Calculated properties

According to MGGAC, Pt4NiCd in P4/mmm, no. 123 (remark: doubtful) has a spin polarization near the Fermi level of -30.53 %. As measured, CrSi2 (P6222) has a shear modulus of 153.3 GPa (single crystal) and a Young's modulus of 354.6 GPa. According to DFT-PBEsol, CrSi2 in P4/mmm, no. 123 (remark: not the ground state) has a spin polarization near the Fermi level of -27.23 %, a max. atomic spin moment m_s of 1.425 μ_B, an isotropic shear modulus μ (Hill approximation) of 84.43 GPa, a Young's modulus (Voigt–Reuss–Hill average) of 215.3 GPa, an elastic stiffness constant C11 of 223.1 GPa and an elastic stiffness constant C12 of 113.0 GPa. At the DFT-HSE06 level, WCo4Al5 in P4/mmm shows a spin polarization near the Fermi level of 6.78 % and a max. atomic spin moment m_s of 1.173 μ_B. According to v2-sregTM, CoAg3Al3 in R3m (remark: doubtful) has a spin polarization near the Fermi level of -11.06 %.